First-principles data

Ga₂InPAs₂ [Imm2, no. 44]; PET-OMAD-S (machine-learned potential); atomic volume 23.5 Å³/atom
CsGdS₂ [P6₃/mmc, no. 194]; SOGGA; largest atomic spin magnetic moment 6.780 Bohr magnetons
MgLa2GeO6 [R-3], -3% biaxial strain in the (0001) plane, other dimensions held; HSE (remark: doubtful); hole effective mass m_h* harmonically averaged over directions 1.632 mₑ
Ca2Ni2GaSn3 [Cm], at 0.5 GPa; HSE; density of states within about 0.2 eV of the Fermi energy 0.298 states/eV per atom
iron monoaluminide (FeAl) [Pnma, no. 62]; r²SCAN; net magnetization 1.15 Bohr magnetons per atom
FrKGaAgCl₆ [F4̄3m, no. 216]; SCAN; calculated direct gap E_g,dir 1.375 eV
Li₂AgTaSeS₃ [P1, no. 1]; GGA-PBEsol; relative energy taking the Cm atomic ordering with 100% unlike-species pairs as zero 210.0 meV/atom
Ti₂MoWAg₆Al₆ [Fmmm, no. 69], +2.4% strain applied along the [010] axis; mBEEF; density of states within about 0.4 eV of the Fermi energy 0.641 states/eV per atom
Mg₂ZnO₃ [P2₁/m, no. 11]; HSE (remark: doubtful: it includes the strain energy of another functional's geometry); enthalpy of formation -2.36 eV per atom
C₆H₁₁NO₂ [P1̄, no. 2], +0.5% strain applied along the [010] axis; r2SCAN+D3(BJ)-ATM (remark: doubtful: a label or description may not fit the structure that was computed); electron band mass 2.40 mₑ
KNaBeGeCl₆ [R3, no. 146], +2% (0001) biaxial strain; HSE; calculated bandgap energy 5.28 eV
Fe₆Pt₅Ni [Immm, no. 71], +1% (100) biaxial strain; SevenNet-0 (machine-learned potential); atomic volume 13.6 Å³/atom
Ti₂FeIr₂CuGa₂ [P4̄m2, no. 115]; GGA-PBEsol; density of states within about 0.2 eV of the Fermi energy 0.503 states/eV per atom; spin polarization ratio near the Fermi energy 23.36 %; largest atomic spin magnetic moment 1.149 Bohr magnetons
HfCo₂Al [P4/mmm, no. 123]; r²SCAN; crystallographic density D_x 9.898 g cm⁻³; mean distance to the closest neighbouring atom 2.579 Å; lattice parameter along the a axis 6.033 Å; cell length c 5.962 Å; average of the 8 shortest interatomic distances from the Hf site 2.615 Å
MnNi₃S₄ [P4̄3m, no. 215]; GGA-PBEsol; atomic volume 16.3 Å³/atom
antimony trisulfide (Sb₂S₃), two-dimensional crystal, uniaxial ε = -1.6% along the shortest lattice translation; HSE06@PBE; calculated bandgap energy 2.13 eV
Ag₂ZnSiSSe₃ [Cm, no. 8], +2.4% (001) biaxial strain; PET-OMAD-S (machine-learned potential); atomic volume 23.2 Å³/atom
rock-salt CdTe [Fm-3m], -0.8% uniaxial strain along [001]; CHGNet 0.3.0 (machine-learned potential); atomic volume 28.9 Å³/atom [experiment: unstrained CdTe (F-43m): volume 34.01 Å³/atom (diffraction)]
HfScCu₂Si₂ [P2₁/m, no. 11], +2.4% (100) biaxial strain; vdW-DF-C09; density of states within about 0.4 eV of the Fermi energy 0.450 states/eV per atom
NiAgAl₂ [Imm2, no. 44]; r²SCAN; atomic volume 14.2 Å³/atom
Rb₂PbCl₄ [C2/m, no. 12]; PET-OMat-S (machine-learned potential) (remark: doubtful: it relaxed to a cell whose proportions differ from the given one's by over 8%); shear modulus (VRH average) 6.79 GPa; VRH-averaged elastic modulus E 17.40 GPa; ν (Hill average) 0.281; longitudinal acoustic velocity (polycrystalline average) 2.527 km s⁻¹; transverse wave speed c_T in a polycrystalline solid 1.395 km s⁻¹; Debye temperature (elastic) 141.0 K
Al₃AsSb₂ [Cm, no. 8], with the lattice vectors of Ga₃AsSb₂; r²SCAN; calculated bandgap energy 0.00 eV
CrSn2O6 [P42/mnm], -0.8% uniaxial strain along [110]; v2-sregTM; optical absorption threshold at 10 per micron 1.671 eV; reflectance at 589 nm 17.68 %; refractive index at 589 nm 2.305; extinction coefficient at 589 nm 0.528; refractive index at 193 nm 1.877; extinction coefficient at 193 nm 1.246
ScMn₂Ga₅ [I4/mmm, no. 139], FM state; r²SCAN; density of states within about 0.4 eV of the Fermi energy 0.396 states/eV per atom; spin polarization ratio near the Fermi energy -14.18 %; largest atomic spin magnetic moment 3.049 Bohr magnetons